Computed values

PbSe5Sr4 (100) (I4/m), 4.9-Å-thick slab | DFT-HSE06 | theoretical band gap: 1.55 eV
Cd4HgS4Se (11-20) (R3m), 6.2-Å-thick slab | DFT-HSE06 | theoretical band gap: 2.37 eV
SeTeW (Pmmn), two-dimensional crystal, layer count 1 | DFT-HSE06 | theoretical band gap: 1.64 eV
Pb4S5Sn (C2/m) | DFT-HSE06 | theoretical band gap: 0.59 eV; vs observed: Pb0.8Sn0.2S (alloy, Pnma): band gap 1.22 eV (295 K, diffuse reflectance)
Au2Ag3Zn6, (001) film, about 10 Å thick (on the ordered crystal's own axes), with Pt for the outermost Au | HISS | theoretical band gap: 0.00 eV
Ag4Al (I4/m), (110) surface, 4.5 Å film | HISS | theoretical band gap: 0.00 eV
AlBiSe (P21/m) | r2SCAN+D3(BJ) | theoretical band gap: 0.73 eV
Ag2CdI4 (I-42m), (101) surface, 5.7 Å film | DFT-HSE06 | theoretical band gap: 3.63 eV
Au5Ag2Cu (I4/mmm), (100) surface, 4.0 Å film | DFT-HSE06 | theoretical band gap: 0.00 eV
AgAuInY, (110)-oriented film, approximately 10 Å thick, with Cd on the outermost Ag sites | DFT-PBEsol | theoretical band gap: 0.00 eV
EuCoO3 (Pnma) | DFT-PBEsol | theoretical band gap: 0.00 eV
orthorhombic LaInO3 (Pnma) | DFT-HSE06 | theoretical band gap: 4.35 eV
AsCa2MgSb (100) (Cmc21), 6.6-Å-thick slab | HSE12s+SOC | theoretical band gap: 0.69 eV
RbAgO2 (Cmcm), (100) surface, 11.6 Å film | DFT-r2SCAN | theoretical band gap: 0.84 eV
AsB4P3 (11-20) (P3m1), 6.5-Å-thick slab | DFT-r2SCAN | theoretical band gap: 1.50 eV
BaCuCrTe3 (P21/m), (010) surface, 6.3 Å film | HISS (remark: doubtful: the k-points may have missed a band edge, or a crossing of bands) | theoretical band gap: 0.37 eV